Simulation summary

Cu2 Hg1 I4 (space group I-4)
functional: r²SCAN+D4
electron density-of-states effective mass: 0.27 m_e
minimum CB to CB+1 separation ΔE_min around the CBM: 2.44 eV
electron effective mass in the lightest direction: 0.25 m_e
heaviest principal electron mass: 0.38 m_e
energy of the next band above the CBM at the same k-point, relative to the CBM: 2.51 eV
m*_DOS,h: 2.33 m_e

TiTa3S8 (space group P-3m1)
functional: r2SCAN meta-GGA
solar absorption efficiency of a flat surface: 60 %
daylight transmittance at a film thickness of 200 nm: 0.0 %

LuCdIn2 (space group P4/mmm)
functional: GGA-PBEsol
intrinsic resistivity at 300 K: 9.9 uOhm cm

Ca3Y5As4 (space group P4mm)
functional: a learned potential, which relaxed it where DFT didn't
MLIP equilibrium volume V0: 30.02 A^3/atom
MLIP formation energy of the MLIP-relaxed structure: -1.118 eV/atom
ΔE_hull from MLFF-only structural relaxation: 65 meV per atom

Be1 Os1 Th1 (space group I41md)
functional: r²SCAN+rVV10
formation energy per atom: -0.24 eV/atom

Zn2GaTe2SeI (space group Cm)
functional: r2SCAN meta-GGA
formation energy per atom: -0.61 eV/atom

Cl6 Hf1 Hg2 (space group P312)
functional: r²SCAN+rVV10
atomic volume: 32.1 A^3/atom

Au2 Cd1 La2 (space group P4/mbm)
functional: isotropic Eliashberg theory in r²SCAN
isotropic Eliashberg Tc (r2SCAN): 1.3 K

S3 Sb1 Tl3 (space group R3m)
functional: r2SCAN meta-GGA
mh* along the heaviest direction: 1.52 m_e
separation ΔE between the top valence band and the next lower band at the hole band edge: 0.00 eV
minimum CB to CB+1 separation ΔE_min around the CBM: 0.26 eV
smallest energy separation to the next band among states near the valence band maximum: 0.00 eV
average effective mass of the heavier carrier: 1.03 m_e
experiment: hole mass 0.88 m_e (heavy holes, 10 K, from exciton line shapes in wavelength-modulated reflection)

Te1 Zr3 (space group I-4)
functional: PBEsol, from the Fermi surface
direction-averaged plasma frequency: 1.38 eV

As1 Be1 Pd1 (space group F-43m)
functional: r2SCAN meta-GGA
atomic volume: 14.3 A^3/atom

Ce4 N4 Te3 (space group Amm2)
functional: r2SCAN meta-GGA
density: 6.99 g/cm³
formation energy ΔEcp relative to the most competing phases: 73 meV per atom
E_coh: 5.37 eV/atom

Ba1 Ga1 N1 (space group P4/nmm)
functional: r²SCAN+rVV10
formation energy per atom: -0.63 eV/atom

Ge2 S3 (space group Cmcm)
functional: r²SCAN+rVV10 with independent particles and HSE06's gap
electronic contribution to the relative permittivity at the independent-particle level: 5.78
spread of the absorption onset energy E_onset between polarisations: 0.26 eV
theoretical maximum solar cell efficiency for a film 500 nm thick: 10.2 %
linear absorption coefficient at a wavelength of 589 nm: 0.00 per μm

Au1 La1 Sb2 (space group P4/nmm)
functional: r2SCAN meta-GGA
atomic volume: 26.6 A^3/atom
experiment: volume 25.66 Å³/atom (diffraction)

Mg1 O4 Rb2 Si1 (space group Cmc21)
functional: r2SCAN meta-GGA
formation energy per atom: -2.61 eV/atom

BiGaO3 (space group Cmcm)
functional: HSE06, of the electrons alone, at long wavelengths
birefringence δ: 0.345
refractive index (RI): 2.350

N2 Sr1 Ti1 (space group P4/nmm)
functional: r²SCAN+rVV10
density: 4.72 g/cm³
formation energy ΔEcp relative to the most competing phases: -133 meV per atom
E_coh: 5.79 eV/atom

In1 Se2 Tl1 (space group P2/m)
functional: a learned potential, harmonic, on a structure that the potential relaxed and DFT didn't
wavenumber of the lowest-lying q = 0 optical phonon computed with an ML potential (negative for an unstable mode): 20 cm^-1
highest Γ-point phonon frequency without LO-TO splitting (machine-learning potential): 181 cm^-1
lowest cell-doubling zone-boundary phonon frequency (MLIP, imaginary modes shown as negative): 13 cm^-1
largest imaginary phonon frequency from a machine-learning potential (given as negative, 0 if none): 0 cm^-1
maximum phonon frequency (machine-learning potential): 204 cm^-1
mean phonon frequency ⟨ω⟩ (MLIP): 100 cm^-1

H1 O1 Ti1 (space group Pmmn)
functional: rev-vdW-DF2
atomic volume: 10.6 A^3/atom

Al1 Au1 Ge1 Se4 (space group I-4)
functional: r2SCAN meta-GGA
atomic volume: 25.4 A^3/atom

Ga3 Li2 Mg1 (space group R-3m)
functional: r2SCAN meta-GGA
magnetic moment: 0.00 μB per atom

Ca3 Mg1 (space group Pm-3m)
functional: PET-OMAD, quasi-harmonic to first order (on a structure that the potential relaxed and DFT didn't)
αL (directional avg., 300 K, ML potential): 26.1 ppm/K
Grüneisen γ (300 K, ML potential): 1.34
MLIP-predicted coefficient of thermal expansion αa at room temperature: 26.1 ppm/K
b-axis CTE at room temperature (ML potential): 26.1 ppm/K
axial thermal expansivity (1/c)(dc/dT) at room temperature from an ML potential: 26.1 ppm/K

In1 Ni2 Sb1 Ti2 (space group P-4m2)
functional: r2SCAN meta-GGA
formation energy per atom: -0.55 eV/atom

Cl2 Hg3 Te2 (space group I213)
functional: HSE06 hybrid DFT
calculated min. direct gap: 2.87 eV
experiment: smallest direct gap 2.82 eV (295 K, absorption edge)

Cl1 S1 Sc1 (space group P3m1)
functional: rev-vdW-DF2
atomic volume: 23.0 A^3/atom

Cd1 Ge2 O6 Sr1 (space group C2/m)
functional: r2SCAN meta-GGA
density: 5.29 g/cm³
formation energy ΔEcp relative to the most competing phases: 132 meV per atom
E_coh: 4.72 eV/atom

O6 Sn1 Ti2 (space group C2/m)
functional: r2SCAN meta-GGA
calculated E_gap: 2.80 eV

HTeO2F (space group P212121)
functional: r²SCAN+D4
density: 4.66 g/cm³
formation energy ΔEcp relative to the most competing phases: 40 meV per atom

Lu1 S2 Th1 (space group R-3m)
functional: r2SCAN meta-GGA
formation energy per atom: -2.06 eV/atom

MgGa2O4 (space group R-3m)
functional: HSE06 hybrid DFT
magnetic moment: 0.00 μB per atom

Ag1 O1 (space group P42/mmc)
functional: r²SCAN, from the Fermi surface
direction-averaged plasma frequency: 3.34 eV